Simulation summary

crystal  symmetry  system  method  computed smallest valence-to-conduction band gap at the same k-point [eV]  experimental value
Sb2SeTe2  -  2D sheet, uniaxial ε = +1.5% along the shortest lattice translation  PBE0@PBE  1.697  -
Cd2SSe  P3m1  -  HSE06@PBE  1.554  -
LaLuAl2O6  No. 121  -  DFT-r2SCAN  4.353  -
tetragonal perovskite KNbO3  -  -0.75% strain applied along the [110] axis  DFT (LDA)  2.406  -
BaSrHfTiO6  No. 216  (001)-plane biaxial strain: -0.75%  GW (G0W0 from PBE)  4.048  -
WSSe  No. 164  -  GLLB-SC  2.002  WSSe (alloy, P63/mmc): optical gap = 1.77 eV (1 layer, micro-photoluminescence peak)
GaAl3N4  No. 6  -  GW (G0W0 from PBE)  4.819  Al0.75Ga0.25N (alloy, wurtzite, P63mc): band gap = 5.25 eV (film, 300 K, deep-UV photoluminescence)
MgZnO2  P-4m2  -2% biaxial strain in the (001) plane  GW (G0W0 from PBE)  3.865  MgZnO2 (alloy, P63mc): band gap = 4.5 eV (film)
AlSb  -  -  DFT-PBEsol  1.455  smallest direct gap = 2.32 eV (zincblende, 77 K, optical)
CsPbBr2Cl  No. 123  (110)-plane biaxial strain: +1%  DFT-HSE06  1.946  unstrained CsPbBr2Cl (alloy, Pnma): band gap = 2.59 eV
CdHgSe2  No. 115  (001)-plane biaxial strain: -1.5%  PBE0  0.896  -
wurtzite InAs  -  -  DFT-HSE06  0.220  InAs (wurtzite, P63mc): band gap = 0.44 eV (nanostructure, 300 K, polarized photocurrent spectroscopy)
SnPtS4  No. 10  -  DFT-PBE  1.202  -
ScTaO4  No. 36  pressure: 6 GPa  DFT-PBEsol  3.793  -
AgBiBr4  No. 10  pressure: 1 GPa  PBE0@PBE  3.252  -
In3Ga3WO12  No. 146  -  HSE06@PBE  3.965  -